| compound | space group | case | method | remark | result | expt. |
|---|---|---|---|---|---|---|
| Nb2CN | P4/mmm | +1% biaxial strain in the (001) plane, other dimensions held | r2SCAN | doubtful | strain energy per atom 5.142 meV atom⁻¹ | - |
| trigonal tellurium | - | - | rVV10 | - | volume per atom 35.2 A^3/atom | volume 33.94 Å³/atom (diffraction) |
| α-diplatinum silicide | - | - | revPBE | - | volume per atom 16.0 A^3/atom | volume 15.49 Å³/atom (diffraction) |
| rock-salt indium mononitride | Fm-3m, No. 225 | cell parameters taken from ZrN | CHGNet 0.3.0 (machine-learned potential) | - | bulk modulus B 220 GPa | InN (rock-salt, Fm-3m): bulk modulus 163 GPa (high-pressure phase, zero-pressure value, energy-dispersive XRD) |
| hafnium zirconium titanium nitride HfZr₂Ti₃N₆ | Cm, No. 8 | biaxially strained by -3% in the (001) plane | SCAN | - | calculated energy gap 0.00 eV | - |
| beta-AgMgSb | P4/nmm | - | PBE | - | calculated density 6.161 g/cm³; average distance from each atom to its closest neighbor 2.929 Å; a 4.456 Å; c 6.895 Å; ⟨d_NN⟩ (Ag site, 9-fold coordination) 3.048 Å | - |
| strontium hafnium niobium oxide Sr₂HfNbO₆ | P4/mmm, No. 123 | under an applied pressure of 3 GPa | WC | - | N(E) within ~0.2 eV of E_F 0.215 states/eV per atom | - |
| GeSi₄ | R-3m, No. 166 | - | PBE | - | a 3.903 Å; c 47.77 Å; calculated density 2.924 g/cm³; average distance from each atom to its closest neighbor 2.373 Å; minimum first-shell distance around Ge 2.400 Å; longest Ge–neighbour distance in the first coordination sphere 2.484 Å | - |
| SnSiO4 | Cmmm | +0.8% biaxial strain in the (001) plane | rigid-ion Morse (force field) | without LO-TO splitting | highest phonon wavenumber at q = 0 (without LO–TO splitting) 922 cm^-1 | - |
| magnesium tin oxide MgSnO₂ | Pm, No. 6 | - | r2SCAN | - | calculated minimum vertical band gap 0.885 eV | - |
| MgCdZn2S4 | Cm | - | PBEsol | - | static dielectric constant 8.6 | - |
| HfLi | P-6m2 | - | PET-OMat-S (machine-learned potential) | - | volume per atom 20.8 A^3/atom | - |
| PbSiC₂ | P-4m2, No. 115 | cell parameters taken from SnSiC₂ | HSE06 | - | calculated energy gap 1.92 eV | - |
| FeNiO2 | P2/m | - | PBE | - | volume per atom 9.6 A^3/atom | - |
| Ga4Al4N7P | Cm | - | MACE-MPA-0+D3(BJ) (machine-learned potential) | - | min. optical phonon freq. at Γ (imag. as negative) 91.89 cm^-1 | - |
| GaBSb₂ | P-6m2, No. 187 | - | LDA | - | Fermi-surface average of v_F 3.864 10⁵ m/s | - |
| cadmium zinc sulfide CdZn₃S₄ | P3m1, No. 156 | -2.4% uniaxial strain parallel to [1-100] | PBE | - | hole eff. mass (directional harmonic avg.) 0.497 m_0 | - |
| D03 Fe₃Ga | Fm-3m, No. 225 | cell parameters taken from Fe₃Si | PBEsol | - | N(E) within ~0.2 eV of E_F 0.810 states/eV per atom; Fermi-surface average of v_F 2.500 10⁵ m/s; spin polarization near the Fermi level -24.00 %; largest local magnetic moment (spin contribution) 2.315 μ_B | unstrained Fe3Ga (Fm-3m): ordered moment 1.5 μB (for Fe, 298 K, site A) |
| Ga₃AlPAs₃ | Amm2, No. 38 | +1.6% axial strain along [010] at fixed cross-section | GLLB-SC | - | hole eff. mass (directional harmonic avg.) 0.159 m_0 | - |
| TiMoCN | Cm, No. 8 | biaxially strained by -1.2% in the (001) plane | PBEsol | - | a 5.034 Å; b 8.746 Å; c 5.677 Å; calculated density 6.771 g/cm³; average distance from each atom to its closest neighbor 2.012 Å; minimum first-shell distance around C 1.975 Å | - |
| alpha-anhydrous magnesium sulfate | - | - | PBEsol | - | formation energy from the elements -2.05 eV/atom | formation enthalpy -1284.9 kJ/mol, or -2.2195 eV/atom (298 K) |
| Pt-Zn-Ag compound Pt₂ZnAg | P4/mmm, No. 123 | biaxially strained by -3% in the (001) plane, cell otherwise fixed | PBEsol | - | N(E) within ~0.2 eV of E_F 0.514 states/eV per atom; strain energy per atom 40.27 meV atom⁻¹; mean in-plane stress σ_∥ (positive = tensile) -15.44 GPa | - |
| Hg₄Se₃Te | P3m1, No. 156 | - | Stillinger-Weber (force field) | without LO-TO splitting | highest phonon wavenumber at q = 0 (without LO–TO splitting) 212 cm^-1 | - |
| La2NiZnO6 | R-3 | - | PBEsol | without LO-TO splitting | highest phonon wavenumber at q = 0 (without LO–TO splitting) 645 cm^-1 | - |